Computed values

With r²SCAN, we obtain for perovskite BaZrS3 (space group Pnma, orthorhombic) (+2% equibiaxial strain in (100)) an energy relative to the unstrained structure of 5.120 meV/atom and an average in-plane normal stress (+ tensile, − compressive) of 1.652 GPa.
With PBEsol, we obtain for In3GaTe4 (space group I-42m, tetragonal) a mean atomic volume of 29 A^3/atom.
As measured, WSe2 (single layer, P63/mmc) has a hole mass of 0.54 m_e (monolayer, film, ARPES). With rev-vdW-DF2, we obtain for 2H-WSe2 a m_h* (harmonic average over directions) of 0.894 m_e.
Calculations on cubic perovskite CsPbI3 with AM05 yield a m_h* (harmonic average over directions) of 0.137 m_e.
With PBE+D3(BJ), we obtain for GeBi2I2 (space group R-3m, rhombohedral) a mean atomic volume of 34 A^3/atom.
Calculations on RuCo2Cu (space group Imm2, orthorhombic) (under uniaxial strain of -3% in the [010] direction) with PBEsol yield a magnetic moment per atom of 0.7 μB/atom.
With LDA, we obtain for a sheet of MoPtSe2Te2 (remark: doubtful) a work function Φ of 4.7 eV.
With WC, we obtain for AlWCN (space group P3m1, trigonal) a DOS within ~0.2 eV of E_F of 0.243 states/eV per atom and an average Fermi velocity of 4.028 10⁵ m/s.
Calculations on simple cubic Bi with PBEsol (remark: doubtful) yield an average Fermi velocity of 17.06 10⁵ m/s.
With SCAN, we obtain for Hf3CN2 (space group P-3m1, trigonal) an enthalpy of formation of -1.7 eV atom⁻¹.
With GFN1-xTB (tight binding), we obtain for GeSi9C4 (space group Cm, monoclinic) (+0.5% equibiaxial strain in (100)) a DOS within ~0.4 eV of E_F of 0.084 states/eV per atom, an energy relative to the unstrained structure of 0.585 meV/atom and an average in-plane normal stress (+ tensile, − compressive) of 1.283 GPa.
Calculations on GaAlBP3 (space group P3m1, trigonal) with PBE (remark: doubtful) yield a CBM effective mass of 0.24 m_e.